Formula; Symmetry; System; Theory; Remark; Result; experiment
InAlNSb; R3m, rhombohedral; -0.75% uniaxial strain along [1-100]; PET-MAD-S 1.6 (machine-learned potential); -; volume 21.5 Å³ per atom; -
Cd₂PbSnS₄; Cmmm, orthorhombic; -; DFT-LDA; -; volume 21.6 Å³ per atom; -
CdZnHg2Te4; P-42m; -; DFT (PBEsol); -; "lattice constant a 6.407 Å; lattice constant c 6.401 Å; density 6.885 g/cm³; mean distance to the nearest neighbour 2.714 Å; shortest distance from Cd to its first shell of neighbours 2.809 Å; longest distance from Cd to its first shell of neighbours 2.809 Å"; -
cubic Laves phase CaAl₂; -; -; PET-OMat-S (machine-learned potential); -; formation energy -0.33 eV per atom; formation enthalpy -100 kJ/mol
moncheite (PtTe₂); -; -; DFT (PBEsol); -; "density of states within about 0.2 eV of the Fermi level 0.419 states/eV per atom; mean Fermi velocity 5.926 10⁵ m/s"; -
Hg₃Zn₃STe₅; P3m1, trigonal; -; r2SCAN meta-GGA; doubtful: the gap is so narrow that the bands may be crossed or inverted; calculated smallest direct gap 0.081 eV; -
GeSi₄C₅; Cm, monoclinic; +3% uniaxial strain along [010], other dimensions held; PET-OMAD-S (machine-learned potential); -; "energy relative to the unstrained cell 12.96 meV/atom; uniaxial stress, positive in tension 12.74 GPa"; -
BaSnS₂; P2₁/c, monoclinic; +2% biaxial strain in the (010) plane; DFT-LDA; -; "hole mass (harmonic mean over directions) 0.479 m_e; energy relative to the unstrained cell 5.826 meV/atom; mean in-plane stress, positive in tension 1.729 GPa"; -
NiO; F-43m, cubic; on the lattice of ZnO; MACE-MPA-0 (machine-learned potential); -; "shear modulus (Hill average) 37.93 GPa; Young's modulus (Hill average) 103.7 GPa; elastic constant C11 163.1 GPa; elastic constant C12 113.6 GPa; elastic constant C44 50.53 GPa"; unstrained NiO (Fm-3m): shear modulus 84 GPa (298 K, fully dense), Young's modulus 231.9 GPa (single crystal, 298 K)
MoOF₂; P4/mmm, tetragonal; at 3 GPa; rSCAN; -; "density of states within about 0.2 eV of the Fermi level 0.682 states/eV per atom; mean Fermi velocity 4.087 10⁵ m/s"; -
Nb4VN5; I4/mmm; -; MACE-MPA-0 (machine-learned potential); -; lowest optical phonon at the zone centre (negative if imaginary) -77.21 cm⁻¹; -
HfTi₃O₈; C2/m, monoclinic; +1.6% uniaxial strain along [001], other dimensions held; DFT (PBE); -; calculated smallest direct gap 1.956 eV; -
Si₂GeSn; P-4m2, tetragonal; -1.5% biaxial strain in the (001) plane; DFT (PBE); -; "lattice constant a 4.063 Å; lattice constant c 5.920 Å; density 4.205 g/cm³; mean distance to the nearest neighbour 2.484 Å; shortest distance from Si to its first shell of neighbours 2.452 Å; longest distance from Si to its first shell of neighbours 2.578 Å"; -
NiFe; Pm-3m, cubic; -; DFT (PBEsol); without LO-TO splitting; highest zone-center phonon 214 cm⁻¹; -
Ag₂Br₃; R-3c, rhombohedral; -; DFT (PBE); -; formation energy -0.35 eV per atom; -
Cs2MgNiF6; P4/mmm; -; PBE+U; -; formation energy -3.01 eV per atom; -